Simulation summary

compound; space group; system; theory; remark; result; experiment
MoNiSn; P6_3/mmc, #194; -; r²SCAN; -; "ρ_calc 9.848 g/cc; average nearest-neighbor distance 2.610 Å; a 4.414 Å; unit cell dimension c 5.464 Å; average of the 14 shortest interatomic distances from the Mo site 2.869 Å"; -
V2MoRu; Fm-3m, #225; -; PBEsol; -; "minimum optical phonon frequency ω_min at the Γ point (imaginary modes negative) 200.2 cm⁻¹; λ 0.334; electron mean free path at 300 K 11.81 nm"; -
AgCaAsS4; I-4, #82; -; PBEsol; -; "harmonic mean of the directional hole effective masses 1.961 m₀; elastic constant C11 50.40 GPa; elastic constant C12 38.10 GPa; elastic constant C13 19.98 GPa; elastic constant C33 24.14 GPa"; -
Hf3Zn2Ga; P-3m1, #164; -; r2SCAN+SOC; -; computed energy gap 0.00 eV; -
LaPt2Cu2; P4/mmm, #123; -; HISS; -; computed energy gap 0.00 eV; -
CaMg2Te3; Immm, #71; -; PET-OMAD-S (machine-learned potential); -; atomic volume 27.5 Å^3/atom; -
orthorhombic CuGeO3; -; -0.5% uniaxial strain along [010]; TPSSh; not the ground state; computed energy gap 1.91 eV; unstrained CuGeO3 (Pmma): optical gap 3.5 eV (roughly, at an unstated temperature, from the absorption edge)
ordered Mg0.25Zn0.75Se; P-4m2, #115; -; SevenNet-l3i5 (machine-learned potential); -; "polycrystalline shear modulus in the Voigt-Reuss-Hill approximation 18.42 GPa; polycrystalline Young's modulus (Hill) 49.49 GPa; elastic constant C11 83.11 GPa; elastic constant C12 27.74 GPa; elastic constant C13 45.57 GPa; elastic constant C33 70.77 GPa"; -
CaSrNF; R3m; -; HSE06; -; "ρ_calc 3.723 g/cc; average nearest-neighbor distance 2.507 Å; a 3.616 Å; unit cell dimension c 19.00 Å; average of the 3 shortest interatomic distances from the Ca site 2.403 Å"; -
ordered AgTe0.5S0.5; Cmc2_1, #36; -; mBEEF; -; enthalpy of formation -0.07 eV/atom; -
Cu3Nb2O8; P-1, #2; -; r²SCAN; not the ground state; minimum optical phonon frequency ω_min at the Γ point (imaginary modes negative) 107.5 cm⁻¹; -
MgScNO; P4/mmm, #123; -; WC; -; atomic volume 10.6 Å^3/atom; -